First-principles data

Ga5Sb4Bi (R3m)
functional: PBE
volume: 30.7 Å^3/atom

In2GaAlN4 (No. 156), (11-20) surface plane, d_slab = 5.1 Å
functional: SevenNet-0 (machine-learned potential)
surface energy σ: 1.26 J/m²

NbMoAl10 (R-3), neutral Mo-on-Nb antisite, 48-atom cell, from the pure elements
functional: MACE-MPA-0 (machine-learned potential)
defect formation energy: 0.09 eV

monoclinic cobalt monogermanide, (110) surface plane, d_slab = 7.1 Å
functional: RPBE
remark: doubtful: it includes the strain energy of another functional's geometry
surface energy σ: 1.34 J/m²

ScInN2 (P2/m), S substituting for N (site 3 of 4), 1 in 12
functional: r2SCAN
calculated largest Eg near the Fermi energy: 1.798 eV
calculated energy gap between occupied and unoccupied states: 0.000 eV

TiO2, (001) film, about 9 Å thick
functional: LDA
E_vac − E_CBM: 4.38 eV

low cristobalite (silicon dioxide)
functional: PBE
ΔHf: -2.81 eV/atom
lab value: formation enthalpy = -909.5 kJ/mol (α-cristobalite, 298 K)

K5Cl3Br2 (No. 71), (100) surface plane, d_slab = 9.0 Å
functional: PBEsol
E_vac − E_CBM: 1.55 eV

Zr2Au (No. 139), gold-site nickel (Ni(Au)), on 1 of 9 sublattice sites
functional: PBE
density of electronic states g(E) within roughly 0.4 eV on either side of the Fermi level: 0.688 states/eV per atom

HfZr2Ti2N5 (No. 71)
functional: PBEsol
ΔHf: -1.92 eV/atom

CoSBr (No. 59), two-dimensional (2D) nanosheet, 1 layer thick
functional: rev-vdW-DF2
calculated bandgap: 0.00 eV

ScAlGa2S6 (No. 146)
functional: PBE
mass density: 3.494 g/cm³
mean bond length at the Sc site for 6-fold coordination: 2.571 Å
mean bond length at the Al site for 6-fold coordination: 2.426 Å

Zr10Sn7 (No. 162), tin-site lead (Pb(Sn)) (6-fold site), on 1 of 14 sublattice sites
functional: PBEsol
density of electronic states g(E) within roughly 0.4 eV on either side of the Fermi level: 0.664 states/eV per atom

TiV3O8 (No. 10)
functional: MACE-MPA-0 (machine-learned potential)
polycrystalline shear modulus in the Voigt-Reuss-Hill approximation: 83.05 GPa
E_Hill: 219.8 GPa
VRH Poisson's ratio: 0.323

Li4Cl3Br (R-3m), (11-20) surface, 9.3 Å film
functional: PBEsol
surface energy σ: 0.45 J/m²

AuCuSn2 (No. 156)
functional: PBE
a: 4.311 Å
unit-cell edge length c: 16.04 Å

CdZnSe2 (No. 156), selenium-site arsenic (As(Se)) (next to 3 Cd and 1 Zn), on 1 of 18 sublattice sites
functional: WC
remark: doubtful: the moment doesn't fit the electron count, so bands are partly filled on this k-mesh
total magnetic moment per cell: 0.504 μ_B
largest atomic spin magnetic moment: 0.198 μ_B

Pb4SSeTe2 (No. 12)
functional: PET-OMAD-S (machine-learned potential)
lowest ω_opt(Γ) (< 0 if imaginary): 41.14 1/cm

MoPt2-type VNi2
functional: PBEsol
a: 2.497 Å
unit-cell parameter b: 3.518 Å
unit-cell edge length c: 7.505 Å
mass density: 8.478 g/cm³
mean nearest-neighbor separation: 2.487 Å
minimum interatomic distance: 2.484 Å
lab value: a = 2.559, b = 3.549, c = 7.641 Å (diffraction, on the paper's own axes)

ScAlN2 (No. 156), scandium-site zirconium (Zr(Sc)), on 1 of 9 sublattice sites
functional: PBE
remark: doubtful
total magnetic moment per cell: 0.481 μ_B
largest atomic spin magnetic moment: 0.068 μ_B

Mg3Zn2O5 (No. 139)
functional: B3LYP
calculated lowest direct bandgap: 5.323 eV

In2SeS, neutral sulfur-on-selenium antisite (S(Se)) in a sheet, supercell of 36 atoms
functional: HSE03
remark: doubtful
VBM depth below vacuum: 6.60 eV

Hf2ZrSnO8 (P1)
functional: r2SCAN
remark: doubtful
hole effective mass (harmonic mean over directions): 2.634 m_e

Cs2SnClI5 (No. 107)
functional: PBEsol
volume: 41.7 Å^3/atom

HfSi2N4 (No. 11)
functional: PBEsol
mass density: 5.590 g/cm³
mean nearest-neighbor separation: 1.786 Å
a: 7.861 Å
unit-cell parameter b: 3.060 Å
unit-cell edge length c: 7.918 Å
β angle of the conventional unit cell: 114.9 °

TiNb2N3 (P21/m), Hf substituting for Ti, 1 in 4
functional: r2SCAN
remark: doubtful
ΔE_sub: 0.08 eV

zinc blende tantalum monocarbide, (110) surface plane, d_slab = 8.5 Å
functional: WC
workfunction: 4.03 eV
lab value: TaC (Fm-3m): work function = 3.7 eV (vacuum work function)

beta-indium monoselenide, neutral selenium vacancy (V(Se)), +1.5% biaxial (0001) strain, 32-atom supercell, In-rich conditions
functional: PBE+D3(BJ)
defect formation energy: 1.52 eV

Sb2InP3 (No. 187), (11-20) surface plane, d_slab = 4.6 Å
functional: PBEsol
workfunction: 4.65 eV

Pd6GeSi2 (P31m), Au substituting for Pd (11-fold site), 1 in 18
functional: PBEsol
ΔE_sub: 0.76 eV

Co (Fd-3m)
functional: r²SCAN+rVV10
density of electronic states g(E) within roughly 0.2 eV on either side of the Fermi level: 0.787 states/eV per atom
degree of spin polarisation around EF: -68.32 %
largest atomic spin magnetic moment: 2.037 μ_B
lab value: Co (phase not stated): ordered moment = 1.71 μB (for Co, spin moment, 3d plus 4s, neutron diffraction)

TaWMo (No. 42)
functional: RPBE
density of electronic states g(E) within roughly 0.2 eV on either side of the Fermi level: 0.490 states/eV per atom
mean magnitude of the group velocity on the Fermi surface: 7.418 10⁵ m/s